DFT results

Crystal; Symmetry; System; Functional; Result; experiment
CsSbSe2; Cc; -; DFT (r2SCAN); volume 45.1 Å³/atom; CsSbSe2 (P21/c): volume 35.65 Å³/atom (diffraction)
Bi2LuO4I; P4/mmm; -; hybrid DFT (HSE06); calculated least direct gap 2.75 eV; -
Sn2OF2; C2/m; gap: G0W0, wavelength: 589, thickness: 500; G0W0 from r²SCAN; calculated band gap by G0W0 to which the spectrum is moved 4.38 eV; -
InPtV; F-43m; -; DFT (PBE); "density 10.34 g/cm³; energy above competing phases 280 meV/atom; cohesive energy 4.61 eV/atom"; -
CdMgBr4; R-3m; -; DFT (r2SCAN); "hole mass in the heaviest direction 18.87 mₑ; holes' distance to the next band at their edge 0.00 eV; electrons' least distance to the next band, among the states near their edge 1.56 eV; holes' least distance to the next band, among the states near their edge 0.00 eV; mean hole mass within the layers in r2SCAN 2.47 mₑ"; -
Y2C2S; C2/m; -; DFT (PBEsol); "density 4.76 g/cm³; states at Fermi level 0.26 per eV per atom"; -
arsenopyrite-type RhP2; P21/c; -; DFT (r2SCAN); formation energy -0.74 eV/atom; -
TaHf2N3; R3m; -; DFT (r2SCAN); formation energy -1.66 eV/atom; -
CaRaH3; Pm-3m; -; DFT (r2SCAN); "density 4.84 g/cm³; energy above competing phases 95 meV/atom; cohesive energy 2.58 eV/atom; states at Fermi level 0.24 per eV per atom"; -
Rh2S3 (rhodium sesquisulfide); R-3c; -; DFT (r2SCAN); volume 16.3 Å³/atom; Rh2S3 (Pbcn): volume 15.54 Å³/atom (diffraction)
Li2HF; R-3m; -; DFT (r2SCAN); net magnetic moment 0.00 μB/atom; -
CdLaI5; C2/m; -; HSE06+D3; "calculated least direct gap 2.78 eV; calculated band gap with spin-orbit coupling 2.37 eV; density 5.83 g/cm³; energy above competing phases 14 meV/atom"; -